Simulation summary

Calculations on KBr [Pm-3m] with LAK yield a theoretical E_gap of 4.92 eV. Experimentally, KBr (rock-salt, Fm-3m) has a band gap of 7.5 eV (approximate).
With HSE06@PBE, we obtain for rhombohedral PbMgSe2 [No. 166] a theoretical minimum direct energy gap of 1.405 eV.
With PBE, we obtain for HfTi2N3 [P-3m1] a mean density of states in a window of roughly ±0.2 eV centred on EF of 0.376 states/eV per atom.
Calculations on Heusler LiPd2Ge with LDA yield a mean density of states in a window of roughly ±0.2 eV centred on EF of 0.446 states/eV per atom and a Fermi-surface average of vF of 7.114 10⁵ m/s.
With r2SCAN, we obtain for InSn3 [I4/mmm] (remark: doubtful: the k-mesh, or the interpolation on it, may be too coarse) a mean density of states in a window of roughly ±0.4 eV centred on EF of 0.449 states/eV per atom.
With PET-OMat-S (machine-learned potential), we obtain for tetragonal PbTiO3 [No. 99] (-3% biaxial strain in the (001) plane, other dimensions held) (remark: doubtful: it relaxed to a cell whose proportions differ from the given one's by over 8%) an E(ε) − E(0) of 22.19 meV atom⁻¹ and an average in-plane normal stress (+ tensile, − compressive) of -9.174 GPa.
Calculations on hexagonal PdTe (+0.75% biaxial strain in the (0001) plane) with PBEsol yield an average volume per atom of 21.2 Å³ per atom. Experimentally, unstrained PdTe (P63/mmc) has a volume of 21.17 Å³/atom (diffraction).
With PBEsol, we obtain for T2-MgAl2C2 (at 8 GPa) a length of lattice vector a of 3.329 angstrom, a lattice parameter c of 5.626 angstrom, a theoretical density of 3.145 g/cm^3, an avg. NN distance rNN of 2.070 angstrom, a minimum first-shell coordination distance d_min of Mg of 2.434 angstrom and a maximum first-shell bond length around magnesium of 2.748 angstrom. When MgAl2C2 (P-3m1) at ambient pressure is measured, a = 3.368 Å.
With PBEsol, we obtain for tetragonal RuNiSi2 [No. 123] a bulk elastic modulus of 237 GPa.
With PBE, we obtain for tetragonal TaRuNiAl [No. 99] (remark: doubtful: it includes the strain energy of another functional's geometry) a formation energy of -0.44 eV/atom.
With PBEsol, we obtain for orthorhombic MoPt [No. 51] an electron-phonon coupling constant λ of 0.519 and a mean free path le of conduction electrons at room temperature of 5.417 nm.
With SCAN, we obtain for trigonal TiAl [No. 164] an average volume per atom of 16.6 Å³ per atom.
With PBEsol, we obtain for trigonal HfSiC2 [No. 156] an isotropically averaged refractive index n(λ → ∞) of 3.461.
With PBEsol, we obtain for vacancy-ordered double perovskite Cs2PtI6 (remark: without LO-TO splitting) an ω_max(Γ) of 181 cm⁻¹. Measurements on it find a highest zone-centre phonon of 180 cm⁻¹ (powder, far-infrared ATR-FTIR).
With PBEsol, we obtain for rhombohedral KLaS2 [No. 166] a formation energy of -1.92 eV/atom.
With LDA, we obtain for B1 HfC (remark: without LO-TO splitting) an ω_max(Γ) of 460 cm⁻¹.
With vdW-DF2, we obtain for orthorhombic WMoCSi [No. 25] a mean density of states in a window of roughly ±0.2 eV centred on EF of 0.519 states/eV per atom and a Fermi-surface average of vF of 3.434 10⁵ m/s.
With LDA, we obtain for half-Heusler ZrPdSn a me* of 0.53 m_0.
Calculations on tetragonal Ga2InN3 [No. 119] with PET-OMAD-S (machine-learned potential) yield an average volume per atom of 12.7 Å³ per atom.
Calculations on trigonal TaWSi [No. 156] (on the lattice of TaNbSi) with r2SCAN yield a mean density of states in a window of roughly ±0.2 eV centred on EF of 0.495 states/eV per atom, a Fermi-surface average of vF of 6.161 10⁵ m/s, a ħω_p (directional average) of 5.527 eV, a basal-plane Drude plasma energy ħω_p of 5.510 eV, a Drude plasma energy ħω_p along the c axis of 5.560 eV and a product of resistivity and electron mean free path, averaged over directions of 10.74 10⁻¹⁶ Ω m².
With r2SCAN, we obtain for hexagonal Al2CGe [No. 194] a Hill shear modulus of 74.86 GPa, a Hill Young's modulus EH of 188.4 GPa, an elastic stiffness coefficient c11 of 292.6 GPa, an elastic stiffness coefficient c12 of 95.54 GPa, an elastic stiffness coefficient c13 of 15.79 GPa and an elastic stiffness coefficient c33 of 331.7 GPa.
Calculations on orthorhombic RuAl2 [No. 70] with r2SCAN yield a theoretical minimum direct energy gap of 1.365 eV.
Calculations on antifluorite Li2Se with PET-OMAD-S (machine-learned potential) yield a bulk elastic modulus of 34 GPa.
With PBEsol, we obtain for TiTaC2 [P4/mmm] a product of resistivity and electron mean free path, averaged over directions of 9.353 10⁻¹⁶ Ω m², a resistivity–mean free path product in the basal plane of 9.335 10⁻¹⁶ Ω m², a (ρλ)_c of 9.389 10⁻¹⁶ Ω m², a polycrystalline Poisson's ratio ν (Hill average) of 0.202, a polycrystalline P-wave velocity of 7.830 km/s and an aggregate shear-wave velocity VS of 4.784 km/s.
With RPBE, we obtain for cuprite Cu2O (+1% biaxial strain in the (001) plane) a direction-averaged hole mass mh (harmonic mean) of 0.397 m_0. In the lab, unstrained Cu2O (cuprite, Pn-3m) shows a hole mass of 0.58 m_e.
With r2SCAN+SOC, we obtain for tetragonal TiTa2Ru3 [No. 123] a mean density of states in a window of roughly ±0.2 eV centred on EF of 0.857 states/eV per atom.
Calculations on K2PtBr4 [P4/mmm] (-1% biaxial strain in the (001) plane) with HSE06@PBE yield a theoretical E_gap of 2.73 eV.
Calculations on CaF2-type NiSi2 with PBEsol yield an electrical resistivity at 300 K of 11.1 μΩ-cm. In experiments on it, the resistivity is 50 μΩ cm.
Calculations on NiAs-type VP [No. 194] with PBEsol yield a (ρλ)_c of 12.77 10⁻¹⁶ Ω m².
Calculations on tetragonal ordered BaSe0.5S0.5 [No. 123] with PET-OMAD-S (machine-learned potential) yield a bulk elastic modulus of 40 GPa.
Calculations on hcp Mg [No. 194] (at 4 GPa) with r2SCAN yield a phonon-induced electrical resistivity parallel to the basal plane at room temperature of 3.791 μΩ-cm, a c-axis electron-phonon resistivity at room temperature of 3.345 μΩ-cm, an electron-phonon coupling constant λ of 0.195 and a mean free path le of conduction electrons at room temperature of 31.20 nm. Experimentally, Mg (P63/mmc) at ambient pressure has a resistivity of 3.78 μΩ cm (single crystal, along c, 293 K) and an electron–phonon coupling constant of 0.35 (empirical, from tunnelling, Tc and specific heat). Experimentally, Mg (hcp, P63/mmc) at ambient pressure has a resistivity of 4.5 μΩ cm (in the basal plane, 293 K).
With PBEsol, we obtain for Ga2AlP2N [I-4m2] a lowest Γ-point phonon frequency excluding acoustic modes (imaginary reported as negative) of 108.6 cm⁻¹.